r²SCAN gives 1T-palladium diselenide a lattice constant a of 3.758 Å, a lattice constant c of 5.032 Å, a density of 7.133 g/cm³, a mean distance to the nearest neighbour of 2.527 Å, a shortest distance from Pd to its first shell of neighbours of 2.527 Å and a longest distance from Pd to its first shell of neighbours of 2.527 Å. Experiment gives PdSe2 (distorted pyrite-type orthorhombic, Pbca) a density of 6.77 g/cm³.

PBEsol gives Ta5W [Cmmm] a density of states within about 0.4 eV of the Fermi level of 1.107 states/eV per atom and a highest zone-centre vibration of the computed cell of 181.2 cm⁻¹.

r2SCAN+SOC gives Ag4Li2InGa [Cmmm] (on the lattice of Ag4Zn2InGa) a density of states within about 0.2 eV of the Fermi level of 0.305 states/eV per atom.

r²SCAN predicts that VCrPt4 [Pmmm] (uniaxial [010] strain of +3%) (remark: doubtful) has a magnetic moment of 0.26 μB per atom.

PBEsol+SOC gives Ni7Cu [Fm-3m] a largest spin moment on one atom of 0.588 μB and a largest orbital moment on one atom, in size of 0.047 μB.

LAK gives WNi3 [Pm-3n] (remark: doubtful: it includes the strain energy of another functional's geometry) a formation energy of 0.12 eV per atom.

HSE06 gives Cs2MoBr5 [P4/mmm] (remark: not the ground state; without LO-TO splitting) a highest zone-center phonon of 220 cm⁻¹.

WC gives D03 Fe3Ga (P = 2 GPa) a density of states within about 0.2 eV of the Fermi level of 0.970 states/eV per atom, a mean Fermi velocity of 2.436 10⁵ m/s, a spin polarisation near the Fermi level of -45.49 % and a largest spin moment on one atom of 2.428 μB. Measurements on Fe3Ga (Fm-3m) at ambient pressure find an ordered moment of 1.7 μB (for Fe).

PET-MAD-S 1.6 (machine-learned potential) gives Sc4La3BiO12 [P1] (+2% biaxial strain in the (001) plane) an energy relative to the unstrained cell of 7.730 meV/atom and a mean in-plane stress, positive in tension of 4.401 GPa.

r2SCAN+D3(BJ) gives CdI2-type platinum dioxide (remark: without LO-TO splitting) a highest zone-center phonon of 579 cm⁻¹. In experiments on it, the highest zone-centre phonon is 560 cm⁻¹ (α, Eg, highest of Raman-active modes only, Raman scattering).

LDA gives PbBi2S4 [R-3m] a formation energy of -0.50 eV per atom.

PBEsol+SOC predicts that MgCd2STe2 [P3m1] has a formation energy of -0.63 eV per atom.

r²SCAN predicts that Ta2Al3 [C2/m] (fixed V2Al3 cell) has a phonon-limited resistivity at 300 K of 21.3 μΩ cm.

AM05 predicts that MgCuZnCdSe4 [I-4] (remark: doubtful: it includes the strain energy of another functional's geometry) has an energy of mixing from MgCuZn2Se4 and MgCuCd2Se4 in the I-42m structure of 0.232 meV/atom.

rev-vdW-DF2 predicts that Hf4AsPTe4 [C2/m] (remark: doubtful: it includes the strain energy of another functional's geometry) has a formation energy of -0.98 eV per atom.

r²SCAN predicts that gallium(III) sulfide [I4_1md] (remark: without LO-TO splitting) has a highest zone-center phonon of 405 cm⁻¹. When Ga2S3 (Cc) is measured, the highest zone-centre phonon is 407 cm⁻¹ (powder, Raman scattering).

B1WC gives zirconium trisulfide [P2_1/m] (-2.4% (001) biaxial strain) a theoretical band gap of 1.67 eV. As measured, unstrained ZrS3 (P21/m) has an optical gap of 2.0 eV (rounded literature value).

PBEsol predicts that SrMg2Hf2O7 [I4/mmm] (remark: without LO-TO splitting) has a highest zone-center phonon of 791 cm⁻¹.

HSE06 predicts that Pd4Pt2Ge3 [Amm2] has a volume of 15.1 Å³ per atom.

TASK gives MgHg3S2Te2 [Amm2] a hole mass (harmonic mean over directions) of 0.180 m_e.

r²SCAN predicts that Ca5MgSSe5 [Cm] has a volume of 24.7 Å³ per atom.

r²SCAN predicts that Si3GeO8 [P2] has a mean distance from Ge to its 6 nearest neighbours of 1.874 Å and a mean distance from Si to its 6 nearest neighbours of 1.790 Å.

DD-RSH-CAM gives Cs3KLi2P2 [Pm] (+2.25% shear strain between [001] and [010]) a theoretical smallest direct gap of 2.001 eV.

EAM (force field) gives ZrTiTa4Mo6 [C2/m] (P = 5 GPa) a volume of 16.5 Å³ per atom.

HSE06 predicts that BaAs2 [P21/m] (remark: without LO-TO splitting) has a highest zone-center phonon of 258 cm⁻¹.

PET-OMat-S (machine-learned potential) gives Na3Sr3Zn3BiAs2 [Imm2] a bulk modulus of 30 GPa.

HSE06 predicts that LaAu2Sn2 [P2_1/m] has a theoretical band gap of 0.00 eV.

PBEsol gives In2GaAl2As5 [I-4m2] (on the lattice of In2GaAl2P5) a lowest optical phonon at the zone centre (negative if imaginary) of 35.32 cm⁻¹.

PBEsol predicts that MgZn5S4Se2 [P3m1] has an elastic Debye temperature of 312.5 K.

HSE06 gives Na2SnSTe2 [P3m1] a formation energy of -0.55 eV per atom.

HSE12 gives MoPt2-type WPt2 (+1% (001) biaxial strain) a volume of 15.2 Å³ per atom.

PBEsol gives RuRh3Ga4 [P4/mmm] a lowest optical phonon at the zone centre (negative if imaginary) of 64.53 cm⁻¹, a resistivity from phonons at 300 K (in the basal plane) of 11.06 μΩ cm, a resistivity from phonons at 300 K (along c) of 11.07 μΩ cm, an electron-phonon coupling constant λ of 0.243 and an electrons' mean free path at 300 K of 19.35 nm.